When unstrained In2O3 (Ia-3) is measured, the volume is 12.94 Å³/atom (diffraction).
Q: What does r²SCAN give for bixbyite indium oxide (-2% biaxial strain in the (001) plane)?
A: The mean atomic volume is 12.9 Å³/atom.

Q: What does MACE-MPA-0 (machine-learned potential) give for CaSrTi2O6 (Amm2)?
A: The mean atomic volume is 12.0 Å³/atom.

Task: estimate the EAM (force field) result for WMo3 (P4/mmm).
Answer: mean atomic volume 15.8 Å³/atom

In the lab, ZrO2 (P21/c) shows a volume of 11.88 Å³/atom (diffraction).
Task: estimate the BLYP result for anatase-type zirconia (#141).
Answer: mean atomic volume 14.9 Å³/atom